Calculated properties

PBE predicts that NbSi$_2$Zr [Pmc2$_1$, orthorhombic] has an enthalpy of formation of -0.74 eV/atom.

PBEsol predicts that CsGeI$_3$ [Pnma, orthorhombic] has an enthalpy of formation of -1.02 eV/atom.

RPBE predicts that Mn2NiAuSb2 [R3m] (remark: doubtful: it includes the strain energy of another functional's geometry) has an enthalpy of formation of -0.11 eV/atom.

PBE predicts that GaIn$_2$O$_6$Y [R3, rhombohedral] has an enthalpy of formation of -2.08 eV/atom.

PET-OMat-S (machine-learned potential) predicts that BaEuSi$_4$ [P$\bar{3}$m1, trigonal] has an enthalpy of formation of -0.42 eV/atom.

PBE predicts that Mo2Co [Fm-3m] (remark: not the ground state) has an enthalpy of formation of 0.63 eV/atom.

PBEsol gives ordered Ga$_{0.5}$Al$_{0.5}$BP$_2$ [Pmm2, orthorhombic] an enthalpy of formation of 0.29 eV/atom.

r2SCAN predicts that ordered FeS$_{0.5}$Se$_{0.5}$ [P4mm, tetragonal] (remark: doubtful: it includes the strain energy of another functional's geometry) has an enthalpy of formation of -0.17 eV/atom.

r²SCAN+D3(BJ)-ATM predicts that ordered MoS$_{0.5}$Se$_{1.5}$ [P$\bar{6}$m2, hexagonal] has an enthalpy of formation of -0.82 eV/atom.

PBEsol+D3(BJ) gives NaO [P$\bar{6}$2m, hexagonal] (remark: doubtful: it includes the strain energy of another functional's geometry) an enthalpy of formation of -1.18 eV/atom. When it is measured, the formation enthalpy is -515 kJ/mol for Na2O2 (298 K).

PBE predicts that MnHgTe2 [R3m] (remark: not the ground state; doubtful: it includes the strain energy of another functional's geometry) has an enthalpy of formation of -0.11 eV/atom.

WC gives C$_4$PdPtRb$_4$ [P$\bar{3}$m1, trigonal] (remark: doubtful: it includes the strain energy of another functional's geometry) an enthalpy of formation of 0.00 eV/atom.

SevenNet-l3i5 (machine-learned potential) predicts that Al$_8$CuNi$_6$Pt [Pmmm, orthorhombic] has an enthalpy of formation of -0.67 eV/atom.

r2SCAN predicts that HfNiSi [F-43m] has an enthalpy of formation of -0.86 eV/atom.

PBEsol gives Al$_2$C$_3$Nb$_5$ [R$\bar{3}$m, rhombohedral] an enthalpy of formation of -0.62 eV/atom.

PBE gives AlFe$_2$Mo [Fm$\bar{3}$m, cubic] (remark: not the ground state) an enthalpy of formation of -0.18 eV/atom.

PBE gives Co$_2$W [I4/mmm, tetragonal] (remark: doubtful: it includes the strain energy of another functional's geometry) an enthalpy of formation of 0.15 eV/atom.

RPBE gives F$_6$K$_2$Pt [P$\bar{3}$m1, trigonal] (remark: doubtful: it includes the strain energy of another functional's geometry) an enthalpy of formation of -2.13 eV/atom. Experiment gives it a formation enthalpy of -2055 kJ/mol (at 298 K, by solution calorimetry).

LDA gives N$_3$Sc$_2$Y [Immm, orthorhombic] an enthalpy of formation of -2.44 eV/atom.

PBE+D3(BJ) predicts that In$_2$SSe$_2$ [P3m1, trigonal] has an enthalpy of formation of -0.53 eV/atom.

PBE+D2 predicts that ordered YSc$_{0.5}$In$_{0.5}$N$_2$ [I$\bar{4}$m2, tetragonal] has an enthalpy of formation of -1.33 eV/atom.

PBE gives Hf$_4$O$_7$S [P1, triclinic] (remark: doubtful: it includes the strain energy of another functional's geometry) an enthalpy of formation of -3.14 eV/atom.

PBE predicts that WGeSi [Cm] (remark: doubtful: it includes the strain energy of another functional's geometry) has an enthalpy of formation of -0.10 eV/atom.

PBE gives GaO$_3$Sc [I4/mcm, tetragonal] an enthalpy of formation of -2.35 eV/atom.